InGaSe3 (P63/mmc) by PBEsol (remark: doubtful: it includes the strain energy of another functional's geometry) → formation energy per atom -0.36 eV per atom
Sr2AgGaO4 (P4/mmm) by AM05 → V/N 15.3 Å^3/atom
GaAs, uniaxially strained by -3% along [111] by PET-OMAD-S (machine-learned potential) → lowest zone-center optical phonon frequency (negative if imaginary) 258.8 1/cm
LiGaO2 (P4/mmm), uniaxially strained by +1.6% along [001] by PBE+D3 (remark: doubtful) → hole effective mass (harmonic mean over directions) 1.214 m_0, strain energy Es 3.139 meV per atom, uniaxial stress (+ tensile, − compressive) 7.288 GPa
Ag2InGaSe4 (I-4) by PBEsol → Hill-averaged shear modulus GH 16.31 GPa, isotropic Young's modulus in the Voigt–Reuss–Hill (VRH) scheme 44.68 GPa, C11 71.71 GPa, C12 51.01 GPa, C13 50.26 GPa, C33 67.83 GPa
VW2CN2 (Cm) by PBEsol → length of lattice vector a 7.394 Å, length of lattice vector b 2.841 Å, c 5.622 Å, theoretical density 13.20 g/cm3, average distance from each atom to its closest neighbor 2.116 Å, β (conventional cell) 102.3 °
half-Heusler TiCoSb, under biaxial strain of -2% in the (111) plane by PBE → strain energy Es 10.67 meV per atom, average in-plane normal stress (+ tensile, − compressive) -5.039 GPa
FeCl3, ultrathin sheet by LDA (remark: not the ground state) → net magnetization 1.22 μB per atom
Na2In2GeS6 (Cc), uniaxially strained by -0.8% along [001] by HSE06@PBE → calculated lowest direct band-gap energy E_dir 3.344 eV [expt.: unstrained Na2In2GeS6 (Cc): band gap 3.17 eV (powder, 298 K, UV-vis diffuse reflectance)]
RuNi3Si8 (C2/m) by PET-OMat-S (machine-learned potential) → V/N 13.8 Å^3/atom
CaHBO3 (P21/c), under biaxial strain of -1% in the (001) plane by MACE-MPA-0 (machine-learned potential) → V/N 10.9 Å^3/atom [expt.: unstrained CaHBO3 (P21/c): volume 10.61 Å³/atom (diffraction)]
ordered Ta0.25Nb0.75P (C2), uniaxially strained by -1% along [100] by rev-vdW-DF2 → strain energy Es 1.877 meV per atom, uniaxial stress (+ tensile, − compressive) -3.817 GPa